DFT results

crystal; space group; case; theory; remark; result; lab value
MgB₂GeO₆; R3̄; -; DFT-r2SCAN; without LO-TO splitting; top optical phonon 1251 cm-1; -
ordered Sr₀.₅Ca₀.₅O; I4₁/amd; [110] axis strained uniaxially by -3%; DFT-r2SCAN; -; "lattice constant a 4.949 Å; lattice constant c 9.977 Å; density 4.345 g/cm³; mean distance to the nearest neighbour 2.413 Å; shortest distance from Sr to its first shell of neighbours 2.477 Å; longest distance from Sr to its first shell of neighbours 2.597 Å"; -
Ge₄SF₆; R3; at 6 GPa; PBEsol+D3(BJ); -; computed smallest direct gap 2.618 eV; -
MgN₆; Fddd; -; DFT-r2SCAN; -; highest zone-centre vibration of the computed cell 2261 cm⁻¹; -
InGa₂AsSb₂; P3m1; -; DFT (LDA); -; density of states within about 0.2 eV of the Fermi level 0.082 states/eV per atom; -
AgCuAl₂Se₄; I4̄; -; DFT-HSE06; -; computed band gap 2.2 eV; -
ordered LiCl₀.₅Br₀.₅; P4̄m2; -; DFT-PBEsol; -; "lowest optical phonon at the zone centre (negative if imaginary) 82.20 cm⁻¹; mean electronic relative permittivity 2.702; long-wavelength refractive index (mean over directions) 1.644; birefringence (extraordinary less ordinary index) -0.002"; -
ordered Sn₀.₂₅Ge₀.₁₂₅Si₀.₆₂₅; P4̄2m; -; TPSS; doubtful: the gap is so narrow that the bands may be inverted; mean electron mass 0.13 m_e; -
Hf2TaWC4; I4/mmm; -; DFT-HSE06; -; computed band gap 0.0 eV; -
Ba2GaAl; R3m; -; r2SCAN+D3(BJ); -; energy of formation -0.4 eV/atom; -
MgSe; P42/mnm; +1.6% biaxial strain in the (100) plane; DFT-PBEsol; -; "lowest optical phonon at the zone centre (negative if imaginary) 30.67 cm⁻¹; mean electronic relative permittivity 4.615; long-wavelength refractive index (mean over directions) 2.148"; "unstrained MgSe (rock salt, Fm-3m): refractive index = 2.44 (at 589 nm); unstrained MgSe (rock-salt, Fm-3m): electronic permittivity = 5.95"
CrAu₄; C2/m; -; HSEsol; -; computed band gap 0.0 eV; -
ordered In₀.₅Ga₀.₅Se; C2/c; -; DFT-PBEsol; -; energy of formation -0.5 eV/atom; -
AgCd₂GaTe₄; I4̄2m; -; DFT-PBEsol; -; computed smallest direct gap 0.448 eV; -
InAl₃AsSb₃; R3m; -; DFT-PBEsol; -; energy of formation -0.1 eV/atom; -
BeInAlSe3S; P1; -; RS-DDH; -; computed band gap 2.8 eV; -
BaSrLa₂I₁₀; C2; -; r2SCAN+D3(BJ); -; hole mass (harmonic mean over directions) 0.694 m_e; -
Cs₅AuS₂Se; P4/mmm; -; SevenNet-0 (machine-learned potential); -; "elastic constant C11 33.54 GPa; elastic constant C12 9.80 GPa; elastic constant C13 12.58 GPa; elastic constant C33 34.79 GPa; elastic constant C44 -2.83 GPa; highest zone-centre vibration of the computed cell 337.4 cm⁻¹"; -
Ti₂CuGe; P4/mmm; -; DFT (LDA); -; "density of states within about 0.2 eV of the Fermi level 0.974 states/eV per atom; mean Fermi velocity 2.725 10⁵ m/s"; -
NaAgF2; P21/m; +1% uniaxial strain along [100]; evGW@r2SCAN; -; computed smallest direct gap 4.916 eV; -
K2YBiS4; P2/m; +0.75% uniaxial strain along [100]; evGW0@PBEsol; -; computed band gap 3.2 eV; -
Sr₂LaTaO₆; R3̄; -; DFT-r2SCAN; doubtful; hole mass (harmonic mean over directions) 3.138 m_e; -
1T-SnSe₂; -; -; SCAN0; -; computed band gap 2.2 eV; band gap = 1.05 eV (approximate value)
Al3Sn; Pm-3m; -; DFT-PBEsol; -; "electron-phonon coupling constant λ 0.938; electrons' mean free path at 300 K 7.736 nm"; -
Sn₃Ge₄C; P3m1; [0001] axis strained uniaxially by +1%; DFT-r2SCAN; -; lowest optical phonon at the zone centre (negative if imaginary) 36.66 cm⁻¹; -
AlBN2; Pm; +2.4% biaxial strain in the (100) plane; rev-vdW-DF2; -; "lowest optical phonon at the zone centre (negative if imaginary) 271.1 cm⁻¹; mean lattice thermal conductivity at 300 K 52.36 W/(m K); mean lattice thermal conductivity at 300 K with a single isotope of each element 52.92 W/(m K)"; -
ordered GaTe₀.₅Se₀.₅; R3̄m; -; optB86b-vdW; -; "density of states within about 0.2 eV of the Fermi level 0.404 states/eV per atom; mean Fermi velocity 9.470 10⁵ m/s"; -
CaIn₂PbI₃Br₃; P1; -; DFT-r2SCAN; -; "mean electronic relative permittivity 4.388; long-wavelength refractive index (mean over directions) 2.095"; -
W2RuNi; Pmm2; -; DFT-PBEsol; -; bulk modulus 306 GPa; -
CrB-type NiB; -; [010] axis strained uniaxially by -4.5%; MACE-MPA-0 (machine-learned potential); -; volume 8 Å³/atom; unstrained NiB (Cmcm): volume = 8.02 Å³/atom (diffraction)
Cd₆S₅Se; C222; -; LMBJ; -; mean electron mass 0.24 m_e; -
Y₂SbSe; R3̄m; -; DFT (LDA); -; volume 25 Å³/atom; -